Crystal & Space group & Theory & Result & measured \\
\hline
wurtzite ZnS & P63mc & revTPSS & isotropic shear modulus 30.7 GPa; isotropic Young's modulus 80.7 GPa; isotropic Poisson's ratio 0.314; elastic constant C11 115 GPa; elastic constant C12 55.3 GPa; elastic constant C13 43.7 GPa & shear modulus 33.3 GPa (single crystal), Young's modulus 87.3 GPa (single crystal), Poisson's ratio 0.31 (single crystal), C11 122 GPa (single crystal, ultrasonic), C12 66.3 GPa, C13 46 GPa (single crystal, ultrasonic) \\
Pb$_5$S$_2$I$_6$ & C2/m & vdW-DF-cx & volume 34.9 Å³/atom & volume 35.26 Å³/atom (diffraction) \\